Computed values

Task: estimate the PBEsol result for ZrTi3MoC4 [#8].
Answer: volume 11.6 Å³/atom

When Sr2YTaO6 (P21/c) is measured, the volume is 14.04 Å³/atom (293 K, diffraction).
Q: What does MACE-MPA-0 (machine-learned potential) give for strontium yttrium tantalate [#87]?
A: The volume is 14.6 Å³/atom.

Task: estimate the rVV10+U result for ErCoSi2 [#63].
Answer: volume 16.1 Å³/atom

Q: What does r2SCAN give for Zr6CuAs2 [P-62m]?
A: The volume is 19.8 Å³/atom.

Q: What does PBEsol give for Fe7Co [P-6m2]?
A: The volume is 9.8 Å³/atom.

Task: estimate the PBEsol result for Ba3SiO [I4/mcm].
Answer: volume 29.8 Å³/atom

Task: estimate the PET-OMAD-S (machine-learned potential) result for Li3Ba2NbN4 [#15].
Answer: volume 15.1 Å³/atom

Task: estimate the PBEsol result for La3Pd2Ag [#167].
Answer: volume 27.4 Å³/atom

Task: estimate the PBEsol result for CuGaSi2O6 [#146].
Answer: volume 8.9 Å³/atom

Q: What does r2SCAN give for Mg5Se4Te [#87]?
A: The volume is 21.6 Å³/atom.

In the lab, KNbO3 (P4mm) shows a volume of 12.98 Å³/atom (diffraction).
Task: estimate the MACE-MPA-0 (machine-learned potential) result for potassium niobium oxide [#148].
Answer: volume 15.9 Å³/atom

Task: estimate the r2SCAN result for SnSi4Ge4C [P1].
Answer: volume 19.9 Å³/atom